First-principles data

compound  space group  system  method  result  experiment
In4La2PtLi  #6  -  r2SCAN  cell length a 4.759 Å; lattice constant b 7.376 Å; c 6.014 Å; density 8.046 g cm⁻³; average nearest-neighbor distance 2.926 Å; In–neighbour distance averaged over the 12 closest atoms 3.267 Å  -
In3Te4  #166  Ge at the In position (site 1 of 2), 1 in 12  r²SCAN+D3(BJ)  cell length a 4.267 Å; c 40.94 Å; mean dopant-site bond length (CN = 6) 2.970 Å; relative variation of the volume per atom -0.613 %  -
Ga6PAs3Sb2  #5  Cd at the Ga position (next to 2 As, 1 P and 1 Sb), 1 in 24  r2SCAN  cell length a 5.807 Å; lattice constant b 17.37 Å; c 5.797 Å; mean dopant-site bond length (CN = 4) 2.623 Å; relative variation of the volume per atom 0.730 %  -
hexagonal-diamond Ge  -  -  r2SCAN  cell length a 3.995 Å; c 6.597 Å  Ge (P63/mmc): a = 3.986, c = 6.577 Å (nanostructure, synchrotron X-ray diffraction)
CsRbNa2S2  #99  -  r2SCAN  cell length a 4.751 Å; c 7.747 Å  -
Au2AgTe4  C2/c  -  r2SCAN  cell length a 10.38 Å; lattice constant b 14.32 Å; c 7.340 Å  -
Rh5Pt2  #139  -  r2SCAN  cell length a 2.710 Å; c 27.02 Å  -
Mo2S2SeTe  P3m1  As substituting for Se, 1 in 4  r²SCAN+D3(BJ)  cell length a 3.302 Å; c 12.64 Å; mean dopant-site bond length (CN = 3) 2.538 Å; relative variation of the volume per atom -1.082 %  -
HfNb2C3  #164  Zr at the Nb position, 1 in 8  r2SCAN  cell length a 3.218 Å; c 7.876 Å; mean dopant-site bond length (CN = 6) 2.298 Å; relative variation of the volume per atom 1.173 %  -
LiSc2NbN4  Fmm2  Bi substituting for Sc, 1 in 8  r2SCAN  cell length a 6.304 Å; lattice constant b 9.155 Å; c 6.303 Å; mean dopant-site bond length (CN = 6) 2.385 Å; relative variation of the volume per atom 4.034 %  -
GeSiCSn  #24  N at the C position, 1 in 8  r2SCAN  cell length a 5.108 Å; lattice constant b 5.333 Å; c 10.55 Å; mean dopant-site bond length (CN = 2) 1.764 Å; relative variation of the volume per atom 0.252 %  -
MgCd2S2Se  #8  -  HSE06  cell length a 7.221 Å; lattice constant b 4.168 Å; c 10.25 Å; density 4.224 g cm⁻³; average nearest-neighbor distance 2.537 Å; Se–neighbour distance averaged over the 4 closest atoms 2.605 Å  -
TiNi4Cu  #216  -  r2SCAN  cell length a 6.527 Å  -
TiV5  #12  -  r2SCAN  cell length a 9.132 Å; lattice constant b 4.199 Å; c 5.333 Å; density 6.041 g cm⁻³; average nearest-neighbor distance 2.555 Å; lattice angle β of the conventional cell 125.6 °  -
Pb6S2Se3Te  #164  In at the Pb position (site 1 of 3), 1 in 24  r2SCAN  cell length a 4.361 Å; c 21.26 Å  -
AuIn8Bi2  -  (100) film, about 8 Å thick (on the ordered crystal's own axes)  PBEsol  cell length a 4.847 Å; lattice constant b 7.199 Å; average nearest-neighbor distance 2.948 Å; vertical distance between the top and bottom atoms 6.154 Å  -
Ir3Si  #140  Zn at the Si position, 1 in 8  r2SCAN  cell length a 5.235 Å; c 8.034 Å; mean dopant-site bond length (CN = 8) 2.578 Å; relative variation of the volume per atom 0.354 %  -
In2GaP3  Pmm2  -  r2SCAN  cell length a 4.059 Å; lattice constant b 12.20 Å; c 5.762 Å  -
Rb2CdO2  #60  -  r2SCAN  cell length a 10.61 Å; lattice constant b 6.394 Å; c 6.294 Å; density 4.906 g cm⁻³; average nearest-neighbor distance 2.434 Å; minimum distance between any two atoms 2.202 Å  a = 10.45 Å (X-ray diffraction, on the paper's own axes)
MnNiCu2  #139  -  PBEsol  cell length a 3.510 Å; c 7.428 Å; density 8.736 g cm⁻³; average nearest-neighbor distance 2.482 Å; minimum distance between any two atoms 2.482 Å  -
Cd2GeAs4  #62  Sb at the Cd position, 1 in 8  r2SCAN  cell length a 7.219 Å; lattice constant b 7.477 Å; c 13.02 Å; mean dopant-site bond length (CN = 4) 2.816 Å; relative variation of the volume per atom 1.148 %  -
Sr3AlO  Pm-3m  -  r2SCAN  cell length a 5.176 Å  -
W2N  #194  C at the N position, 1 in 8  r2SCAN  cell length a 2.852 Å; c 10.36 Å; mean dopant-site bond length (CN = 6) 2.172 Å; relative variation of the volume per atom 0.374 %  -
In4Ga4Se7Te  #1  Tl at the In position (site 1 of 4), 1 in 8  rVV10  cell length a 4.032 Å; lattice constant b 6.985 Å; c 16.97 Å; mean dopant-site bond length (CN = 4) 2.789 Å; relative variation of the volume per atom 0.277 %  -